Simulation summary

SrTaNO<sub>2</sub> (space group Ima2), (001) biaxial strain, ε = -1.5% | PBEsol | average volume per atom 12.7 A^3/atom
CaSb (space group P6<sub>3</sub>/mmc), (0001) biaxial strain, ε = +4.5% | HSE06 | average volume per atom 35.0 A^3/atom
Hf<sub>3</sub>ZnO (space group Cmcm) | HSE06 | average volume per atom 16.4 A^3/atom
C38H40Cl6N6O2S2 (space group P-1), at 2 GPa | r2SCAN+D3(BJ) (remark: doubtful: the cell isn't fully relaxed) | average volume per atom 9.5 A^3/atom; vs lab value: C38H40Cl6N6O2S2 (P-1) at ambient pressure: volume 11.05 Å³/atom (173 K, diffraction)
Fe<sub>3</sub>Si<sub>2</sub> (space group R-3m) | r2SCAN (remark: doubtful) | average volume per atom 12.8 A^3/atom
In<sub>2</sub>Ga<sub>3</sub>As<sub>2</sub>Sb<sub>3</sub> (space group R3m), (0001) biaxial strain, ε = +1.6% | PET-OMAD-S+D3(BJ) (machine-learned potential) | average volume per atom 28.1 A^3/atom
LuTiTaO<sub>6</sub> (space group P-31c) | r2SCAN | average volume per atom 12.1 A^3/atom
LaNd<sub>2</sub>SnO (space group P4/mmm), (001) biaxial strain, ε = +1% | PBEsol | average volume per atom 23.9 A^3/atom